Calculations on Ge5Si3 (Cm) (-2% uniaxial strain along [010]) with AM05 yield an energy difference ΔE with respect to the unstrained lattice of 4.071 meV/atom and a stress along the uniaxial loading direction (positive for tension) of -2.980 GPa.

Calculations on ordered LiAl0.5In0.5Te2 (I-4) with HSE06@PBE yield a calculated band gap of 2.51 eV.

Calculations on TaSbCl (P3m1) (external pressure of 4 GPa) with PBE+D3(BJ) yield a N(E) within ~0.2 eV of E_F of 0.427 states/eV per atom and a mean Fermi speed of 5.438 10⁵ m/s.

Calculations on In2S3 (Cc) with HSE06 yield a calculated band gap of 2.66 eV. Experiment gives In2S3 (β, I41/amd) a band gap of 2.1 eV (indirect).

With LDA, we obtain for CoIr2 (P-3m1) a N(E) within ~0.2 eV of E_F of 1.137 states/eV per atom, a mean Fermi speed of 4.524 10⁵ m/s, a spin polarization near E_F of -11.93 % and a maximum spin magnetic moment on a single atom of 1.277 μ_B.

Calculations on ordered Sn0.25Si0.75C (Amm2) with LDA (remark: doubtful: it includes the strain energy of another functional's geometry) yield a formation energy from the elements of 0.11 eV per atom.

Calculations on MgZrTa2O8 (P2) with PBEsol (remark: without LO-TO splitting) yield a highest-frequency Γ mode without LO–TO splitting of 834 cm^-1.

Calculations on ordered Ta0.5Nb0.5N (P-6m2) with PBE yield a N(E) within ~0.2 eV of E_F of 0.068 states/eV per atom, a VRH shear modulus G of 229.2 GPa, a VRH Young's modulus of 557.2 GPa, a second-order elastic constant C11 of 604.9 GPa, a second-order elastic constant C12 of 199.8 GPa and a second-order elastic constant C13 of 138.1 GPa.

With PBE, we obtain for ordered SrAgAs0.5Sb0.5 (P-6m2) a formation energy from the elements of -0.76 eV per atom.

With PBE+D4, we obtain for a 2D sheet of GaTe a direction-averaged hole mass m_h (harmonic mean) of 2.211 m_e.

Calculations on corundum-type V2O3 (R-3c) with PBE yield a maximum spin magnetic moment on a single atom of 1.063 μ_B. Measurements on V2O3 (R-3c) find an ordered moment of 1.2 μB (for V).

With r²SCAN+D3(BJ)-ATM, we obtain for Ti2IrPtSi4 (Pm) (+1.5% [010]/[100] shear strain) a N(E) within ~0.2 eV of E_F of 0.404 states/eV per atom.

Calculations on Ga2Al2N3As (Cm) (uniaxial strain ε = +1.5% along [001]) with PBE yield a first-shell As bond distance (max.) of 2.309 angstrom and an average Poisson strain of -0.380 %.

Calculations on cubic GeTe (Fm-3m) with rev-vdW-DF2 yield a formation energy from the elements of -0.13 eV per atom. When GeTe (R3m) is measured, the formation enthalpy is -0.174 eV/atom.

With PBE, we obtain for Ag2Li3Cl4Br (R3m) a density of 3.139 g/cm³, a mean nearest-neighbour distance of 2.446 angstrom, an a-axis lattice constant of 4.057 angstrom, a c-axis lattice parameter of 51.01 angstrom and a mean Li-site bond distance (CN = 4) of 2.431 angstrom.

Calculations on SnBiBr (P3m1) with r2SCAN yield a mean Fermi speed of 3.530 10⁵ m/s.

With PBEsol, we obtain for 2H-Ag a density of 10.71 g/cm³, a mean nearest-neighbour distance of 2.867 angstrom, an a-axis lattice constant of 2.867 angstrom, a c-axis lattice parameter of 4.698 angstrom and a mean Ag-site bond distance (CN = 12) of 2.870 angstrom. Experiment gives Ag (P63/mmc) a = 2.93, c = 4.79 Å (diffraction). Experiment gives Ag (cubic close-packed, Fm-3m) a density of 10.5 g/cm³.

With PBE, we obtain for m-HfO2 (external pressure of 2.5 GPa) a volume of 11.6 A^3/atom. In the lab, HfO2 (P21/c) at ambient pressure shows a volume of 11.53 Å³/atom (diffraction).

Calculations on ordered In0.8Al0.2As0.4Sb0.6 (R3m) with PBEsol yield a density of 5.382 g/cm³, a mean nearest-neighbour distance of 2.678 angstrom, an a-axis lattice constant of 4.437 angstrom, a c-axis lattice parameter of 54.37 angstrom and a mean Al-site bond distance (CN = 4) of 2.685 angstrom.

Calculations on ScNi6AsP3 (P-6m2) with MACE-MPA-0 (machine-learned potential) yield a B_0 of 158 GPa.

With r2SCAN, we obtain for YScGa4N6 (Cm) (under biaxial strain of +1.6% in the (100) plane) a volume of 13.0 A^3/atom.

Calculations on YTaO4 (P21) with PBEsol yield a volume of 11.7 A^3/atom. In the lab, YTaO4 (P2/c) shows a volume of 12.21 Å³/atom (diffraction).

Calculations on ordered AlP0.2As0.8 (I-4m2) with AM05 (remark: doubtful: it includes the strain energy of another functional's geometry) yield a formation energy from the elements of -0.44 eV per atom.

Calculations on chalcopyrite CuAlSe2 (I-42d) with PBE yield a density of 4.631 g/cm³, a mean nearest-neighbour distance of 2.434 angstrom, an a-axis lattice constant of 5.652 angstrom, a c-axis lattice parameter of 11.16 angstrom and a mean Al-site bond distance (CN = 4) of 2.430 angstrom. In the lab, CuAlSe2 (I-42d) shows a density of 4.7 g/cm³ (chalcopyrite) and a = 5.617, c = 10.92 Å (chalcopyrite, 298 K).